Computed values

Compound; Space group; System; Functional; Remark; Result; measured
thallium fluoride; No. 176; -; r²SCAN+rVV10; -; energy above the convex hull of competing phases 72 meV per atom; -
Sr2Cu3O5; No. 65; double counting: following, kelvin: 600; PBEsol+DMFT at 600 K, paramagnetic; -; "largest long-lived local moment along one axis in paramagnetic DMFT 0.4 μB; maximum instantaneous local moment along a single axis (DMFT) 0.91 μB"; -
IrSeI; No. 12; -; HSE06 hybrid DFT; -; calculated band gap 1.65 eV; -
Ta3GeC; No. 62; -; r2SCAN meta-GGA; -; "crystallographic density Dx 14.25 g/cm3; energy above the convex hull of competing phases 76 meV per atom; cohesion energy 7.57 eV/atom; electronic density of states at the Fermi level N(EF) 0.35 per eV per atom"; -
ordered TlAgTe0.5S0.5; No. 31; -; r²SCAN+rVV10; -; atomic volume 24.9 Å³ per atom; -
CaPb2TeO6; No. 148; -; r2SCAN meta-GGA; -; calculated band gap 3.57 eV; -
β-platinum dioxide; No. 58; -; r²SCAN+rVV10; -; atomic volume 10.6 Å³ per atom; -
La2PdCuGe6; No. 99; -; r2SCAN meta-GGA; -; atomic volume 20.0 Å³ per atom; -
LiLaSiS4; No. 82; -; r2SCAN meta-GGA; -; magnetic moment 0.00 Bohr magnetons per atom; -
full-Heusler Fe2MnSi; -; -; r2SCAN meta-GGA; -; magnetic moment 0.00 Bohr magnetons per atom; saturation moment per atom = 0.44 μB (L21, spontaneous magnetisation at 4.2 or 5 K)
SrAg5; No. 191; -; r2SCAN meta-GGA; -; magnetic moment 0.00 Bohr magnetons per atom; -
Zr2Rh2In; No. 127; -; DFT (PBE); -; calculated band gap 0.00 eV; -
Li3Y2As2P; No. 160; -; HSE06 with spin-orbit coupling; -; "difference between the direct and fundamental band gaps (HSE06+SOC) 1.18 eV; decrease in the HSE06 bandgap on including SOC 0.05 eV"; -
3R-zinc indium sulfide; -; -; r2SCAN meta-GGA; -; calculated min. direct gap 0.51 eV; optical gap = 2.99 eV (from a fit that assumes a direct allowed transition, at 91 K, by optical absorption, on a single crystal)
RaBaFe2O5; C2; -; a study of an altermagnet's splitting in HSE06 (with r²SCAN+rVV10's k-mesh correction); from a coarse k-mesh; average altermagnetic spin splitting (HSE06) 0.057 eV; -
Gd12Co4Cu3; No. 71; -; r2SCAN meta-GGA; -; E_f -0.04 eV/atom; -